With r2SCAN+D3, we obtain for KIO₄ (potassium periodate) in I4₁/a, No. 88 (remark: of the electrons alone, at long wavelengths) an optical index n of 1.64 and a linear birefringence of 0.0330. Experiment gives KIO4 (I41/a) a refractive index of 1.6205 (tetragonal, at 589 nm). Calculations on chalcopyrite zinc silicon arsenide (using the r²SCAN-relaxed structure) with r2SCAN with independent particles and HSE06's gap (remark: at long wavelengths) yield an optical index n of 3.22 and a linear birefringence of 0.0208. Experimentally, ZnSiAs2 (I-42d) has a refractive index of 3.19 (chalcopyrite, at 10600 nm). With r2SCAN with spin-orbit coupling, by independent particles and with the shift to HSE06's gap, at 589 nm, we obtain for β-cadmium diphosphide (using the r²SCAN-relaxed structure) an optical index n of 3.29 and a linear birefringence of 0.0986. When CdP2 (P43212) is measured, the refractive index is 3.281 (single crystal, at 632.8 nm, along c, 293 K). With r2SCAN0, we obtain for magnesium aluminum oxide spinel in Fd3̄m, No. 227 (remark: of the electrons alone, at long wavelengths) an optical index n of 1.66 and a linear birefringence of 0.000. Experiment gives it a refractive index of 1.72 (cubic spinel, ceramic). With r2SCAN+rVV10 with independent particles and r2SCAN+rVV10's gap, we obtain for 1T-zirconium(IV) sulfide (at the r2SCAN+rVV10 geometry) (remark: at long wavelengths) an optical index n of 3.02 and a linear birefringence of 0.442. When it is measured, the refractive index is 3.14 (at 589 nm, middle principal value). With DFT-LDA, we obtain for dolomite calcium magnesium carbonate in R3̄, No. 148 (remark: of the electrons alone, at long wavelengths) an optical index n of 1.69 and a linear birefringence of 0.190. As measured, it has a refractive index of 1.62 (dolomite, single average value for birefringent mineral powder) and a size of the birefringence of 0.179 (dolomite, single crystal, at 589 nm, maximum birefringence). With r2SCAN+rVV10 with independent particles and r2SCAN+rVV10's gap, at 589 nm, we obtain for B1 rubidium chloride (at the r2SCAN+rVV10 geometry) an optical index n of 1.60 and a linear birefringence of 0.000. Measurements on it find a refractive index of 1.465 (at 10000 nm). Calculations on cubic barium tin oxide with DFT-LDA (remark: of the electrons alone, at long wavelengths) yield an optical index n of 2.19 and a linear birefringence of 0.000. When it is measured, the refractive index is 2.07 (single crystal, at 800 nm, melt-grown, ellipsometry). Calculations on rock-salt calcium sulphide in Fm3̄m, No. 225 with HSE06+D3 (remark: of the electrons alone, at long wavelengths) yield an optical index n of 2.13 and a linear birefringence of 0.000. Calculations on bunsenite (nickel(II) oxide) with B3LYP (remark: of the electrons alone, at long wavelengths) yield an optical index n of 2.36 and a linear birefringence of 0.000. In experiments on it, the refractive index is 2.27 (bunsenite, rock-salt, at 671 nm) and the size of the birefringence is 0.003 (at 590 nm, thin layer, single antiferromagnetic domain below Néel temperature, optic axis [111], approximate). With GGA-PBE, we obtain for GdScO₃ (gadolinium scandate) in Pnma, No. 62 (remark: of the electrons alone, at long wavelengths) an optical index n of 2.23 and a linear birefringence of 0.0617. Measurements on GdScO3 (Pnma) find a refractive index of 2.17 (film, ellipsometry at 400 nm). Calculations on cubic double perovskite strontium aluminum niobate with r2SCAN0 (remark: of the electrons alone, at long wavelengths) yield an optical index n of 1.96 and a linear birefringence of 0.000. Calculations on wurtzite aluminum nitride in P6₃mc, No. 186 with r2SCANh (remark: of the electrons alone, at long wavelengths) yield an optical index n of 2.02 and a linear birefringence of 0.0443. Experimentally, it has a refractive index of 2.25 (wurtzite, at 400 nm). With HSE06+D3, we obtain for h-yttrium indium oxide (remark: of the electrons alone, at long wavelengths) an optical index n of 1.94 and a linear birefringence of 0.0242. With GGA-PBE, we obtain for Ti₅Sr₂Ba₃O₁₅ in C2/m, No. 12 (remark: of the electrons alone, at long wavelengths) an optical index n of 2.56 and a linear birefringence of 0.00246. Experimentally, Ba0.6Sr0.4TiO3 (alloy, Pm-3m) has a refractive index of 2.2 (film, at 790 nm). Calculations on γ-copper iodide (at the r2SCAN+rVV10 geometry) with r2SCAN with spin-orbit coupling, by independent particles and with the shift to HSE06's gap, at 589 nm yield an optical index n of 2.43 and a linear birefringence of 0.000. In the lab, CuI (F-43m) shows a refractive index of 2.346 (at 589 nm, 298 K). With PBE+D3, we obtain for Ga₂BaGe₂O₈ in P2₁/c, No. 14 (remark: of the electrons alone, at long wavelengths) an optical index n of 1.76 and a linear birefringence of 0.0282. Calculations on Bi₂O₂Se (bismuth oxyselenide) in I4/mmm, No. 139 (using the r²SCAN-relaxed structure) with GGA-PBEsol (remark: on the structure from r²SCAN, of the electrons alone, at long wavelengths) yield an optical index n of 3.59 and a linear birefringence of 0.516. With PBE+D3, we obtain for C-type scandia (remark: of the electrons alone, at long wavelengths) an optical index n of 2.14 and a linear birefringence of 0.000. Experimentally, Sc2O3 (Ia-3) has a refractive index of 1.88 (at 550 nm). With revPBE+D3, we obtain for orthorhombic lead hafnate in Pbam, No. 55 (remark: of the electrons alone, at long wavelengths) an optical index n of 2.46 and a linear birefringence of 0.0420. Calculations on KF (potassium fluoride) in Fm3̄m, No. 225 with HSE06+D3 (remark: of the electrons alone, at long wavelengths) yield an optical index n of 1.38 and a linear birefringence of 0.000. In experiments on it, the refractive index is 1.363 (cubic, at 589 nm, 298 K). With HSE06 hybrid DFT, we obtain for LiMnPO₄ (LMP) in Pnma, No. 62 (geometry from r2SCAN with Grimme's D3 correction) (remark: on the structure from r²SCAN+D3, of the electrons alone, at long wavelengths) an optical index n of 1.68 and a linear birefringence of 0.0144. Experiment gives it a refractive index of 1.682 (lithiophilite, at 589 nm, greatest principal value) and a size of the birefringence of 0.01 (lithiophilite, single crystal, at 589 nm). With r2SCAN meta-GGA, we obtain for Ba₂TiGe₂O₈ (barium titanium germanate) in Cmm2, No. 35 (at the r2SCAN+rVV10 geometry) (remark: of the electrons alone, at long wavelengths) an optical index n of 1.82 and a linear birefringence of 0.0348. Calculations on zinc-blende ZnTe with r2SCAN0 (remark: of the electrons alone, at long wavelengths) yield an optical index n of 2.63 and a linear birefringence of 0.000. Measurements on it find a refractive index of 2.72 (zincblende, at 2870 nm). With PBE0, we obtain for Sr(N3)2 in Fddd (remark: of the electrons alone, at long wavelengths) an optical index n of 1.66 and a linear birefringence of 0.355. Calculations on monoclinic double perovskite strontium yttrium niobate with HSE06 hybrid DFT (remark: of the electrons alone, at long wavelengths) yield an optical index n of 2.00 and a linear birefringence of 0.00923. With PBE0, we obtain for scheelite-type barium molybdate (remark: of the electrons alone, at long wavelengths) an optical index n of 1.79 and a linear birefringence of 0.00886. Calculations on ceria (CeO2) in Fm-3m with RPBE (remark: of the electrons alone, at long wavelengths) yield an optical index n of 2.82 and a linear birefringence of 0.000. Measurements on CeO2 (Fm-3m) find a refractive index of 2.2 (fluorite, infrared). With revPBE, we obtain for cubic SrTiO3 in Pm-3m (remark: of the electrons alone, at long wavelengths) an optical index n of 2.51 and a linear birefringence of 0.000. As measured, it has a refractive index of 2.38 (cubic, at 656.3 nm). As measured, SrTiO3 (phase not stated) has a size of the birefringence of 0.001 (single crystal, 99% 18O-substituted, ferroelectric, approximate low-temperature maximum, zero field, rotating analyzer). With r2SCAN with independent particles and HSE06's gap, at 589 nm, we obtain for NaCl-type lithium hydride (using the r²SCAN-relaxed structure) an optical index n of 2.00 and a linear birefringence of 0.000. When LiH (Fm-3m) is measured, the refractive index is 1.9847 (at 589.2 nm, 298 K, prism refraction). With PBE+U, we obtain for scheelite-type strontium molybdate (remark: of the electrons alone, at long wavelengths) an optical index n of 1.89 and a linear birefringence of 0.00113. In the lab, it shows a refractive index of 1.91 (at 589 nm). With revPBE+D3, we obtain for CdCl2-type nickel(II) chloride in R3̄m, No. 166 (remark: D3 may have made this false; of the electrons alone, at long wavelengths) an optical index n of 2.29 and a linear birefringence of 0.385.